Calculated properties

| formula | symmetry | system | method | result | measured |
|---|---|---|---|---|---|
| cadmium mercury telluride CdHgTe2 | P3m1 | - | GGA-PBEsol | atomic volume 34.6 Å^3/atom | - |
| rock-salt NaCl | Fm-3m | - | GW (G0W0@PBEsol) | theoretical band gap 8.02 eV | band gap 8.6 eV (NaCl structure) |
| B2 MgY | Pm-3m | uniaxial strain ε = +2.4% along [110] | CHGNet 0.3.0 (machine-learned potential) | frequency of the lowest Γ-point optical mode (negative values denote imaginary frequencies) 144.4 cm⁻¹ | - |
| tantalum molybdenum carbide TaMoC2 | P-6m2 | - | GGA-PBEsol | frequency of the lowest Γ-point optical mode (negative values denote imaginary frequencies) 160.6 cm⁻¹; ρab (phonon-limited, 300 K) 23.83 μΩ·cm; 300 K lattice-scattering resistivity along c 62.37 μΩ·cm; λ 0.602; electronic mean free path at T = 300 K 3.837 nm | - |
| KAs4O6Br | P6/mmm | at the lattice parameters of KAs4O6Cl | MS2 | effective mass of electrons 0.38 mₑ | - |
| rock-salt sodium fluoride | - | - | GGA-PBEsol | cell parameter a 4.628 angstrom; mass per unit volume 2.813 g/cm^3; average nearest-neighbor distance 2.314 angstrom; average distance d_avg from Na to the 6 nearest atoms 2.314 angstrom | a = 4.62 Å (298 K, x-ray diffraction), density 2.78 g/cm³ (villiaumite) |
| ruthenium monoaluminide (RuAl) | P213 | at the lattice parameters of PtAl | GGA-PBEsol | average nearest-neighbor distance 2.480 angstrom; ⟨d⟩ from the Ru site to its 7 NNs 2.611 angstrom | - |
| Ti-Ga compound TiGa3 | P4/mmm | - | GGA-PBEsol | mean density of states in a window of roughly ±0.2 eV centred on EF 0.653 states/eV per atom; average vF 4.583 10⁵ m/s; direction-averaged Drude plasma frequency 5.299 eV; unscreened plasma energy in the basal plane 5.445 eV; ωp ∥ c 4.993 eV; (ρλ)_avg over directions 10.03 10⁻¹⁶ Ω m² | - |
| NaCl-type strontium monotelluride | - | +1.6% (001) biaxial strain, out-of-plane dimension fixed | GW (G0W0@PBE) | theoretical band gap 2.88 eV | unstrained SrTe (Fm-3m): smallest direct gap 3.6 eV (optical spectroscopy) |
| Na4HF3 | Pm-3m | - | GGA-PBEsol | atomic volume 12.6 Å^3/atom | - |
| rock-salt barium sulphide | Fm-3m | - | PBE0 | theoretical band gap 3.96 eV | band gap 3.78 eV |
| palladium (Pd) | Fm-3m | at 4 gigapascals | GGA-PBE | mean density of states in a window of roughly ±0.2 eV centred on EF 2.055 states/eV per atom; average vF 3.009 10⁵ m/s | - |